First-principles data

| Compound | Symmetry | System | measured | Method | Remark | Result |
|---|---|---|---|---|---|---|
| Tc-Ru compound TcRu<sub>3</sub> | P6<sub>3</sub>/mmc, #194 | - | - | r2SCAN | - | modulus of rigidity 207 GPa; modulus of elasticity 516 GPa |
| calcium lead telluride (CaPb<sub>3</sub>Te<sub>4</sub>) | R-3m, #166 | - | - | r2SCAN+rVV10 | - | bulk modulus B<sub>0</sub> 44 GPa |
| PtGeSe | Pca2<sub>1</sub>, #29 | - | - | HSE06 | - | calculated band gap E<sub>g</sub> 0.9 eV |
| ordered Mg<sub>0.75</sub>Cd<sub>0.25</sub>S | R-3m, #166 | - | - | HSEsol | - | average volume per atom 18 Å³ per atom |
| Gd<sub>2</sub>Si<sub>2</sub>O<sub>7</sub> | Pnma, #62 | - | - | HSE06 | - | calculated direct gap E<sub>g</sub>^dir 6.87 eV |
| Sb<sub>2</sub>Se<sub>3</sub> | P2<sub>1</sub>/c, #14 | temperature: 300 | Sb2Se3 (Pnma): thermal conductivity 1 W/(m K) (300 K) | Boltzmann equation in the hybrid HSE06+D3 | relaxed again to a volume 10% smaller than its try's | average lattice thermal conductivity at 300 K from the Boltzmann transport equation (HSE06) 1.37 W m-1 K-1; HSE06-BTE phonon thermal conductivity at 300 K, minimised over all directions 0.80 W m-1 K-1; HSE06 Boltzmann-transport lattice thermal conductivity anisotropy (highest/lowest direction) at 300 K 2.18; average phonon broadening relative to mode frequency at 300 K from the BTE with the HSE06 hybrid functional 2.03 %; ratio of coherences' conductivity κ<sub>C</sub> to total lattice thermal conductivity at 300 K (Boltzmann equation, HSE06) 9.25 % |
| iron gallium selenide (FeGa<sub>2</sub>Se<sub>4</sub>) | P-3m1, #164 | - | - | Boltzmann equation in r2SCAN+rVV10 | without scattering by spins | maximum-to-minimum directional phonon thermal conductivity ratio at 300 K from vdW-corrected r²SCAN 5.33; 300 K lattice thermal conductivity (LTC) in the lowest-κ direction from r2SCAN Boltzmann transport calculations 0.93 W m-1 K-1; Tr(κ<sub>L</sub>)/3 at 300 K from DFT (r2SCAN) and the Boltzmann transport equation 3.63 W m-1 K-1 |
| MgNiGe<sub>3</sub>O<sub>8</sub> | R-3m, #166 | temperature: 300, mass of: Ge, mass: 58.7 | - | Boltzmann equation in PET-OMat, on a structure that the potential relaxed and DFT didn't, with Ge's mass set to 58.7 | - | wave-like tunneling fraction of κ<sub>L</sub> at 300 K from the Boltzmann transport equation with a machine learning potential and one element's atomic mass altered 5.67 %; proportion of heat-carrying phonon scattering due to 4-phonon interactions at 300 K (Peierls-Boltzmann equation, machine-learning force field, one element assigned a different mass) 2.7 %; mean free path above which phonons carry half of the heat at 300 K (Boltzmann transport equation, machine-learned potential, altered mass for one element) 35.1 nm; κ<sub>L</sub> along a at 300 K (MLIP + BTE, one element's mass changed) 13.77 W m-1 K-1; lattice thermal conductivity along the b axis at 300 K from the Boltzmann transport equation using a machine-learning potential with the atomic mass of one element changed 13.77 W m-1 K-1; c-axis lattice thermal conductivity κ<sub>l</sub> at T = 300 K from Boltzmann transport with a machine-learning force field (MLFF) and a modified mass for one atomic species 4.62 W m-1 K-1 |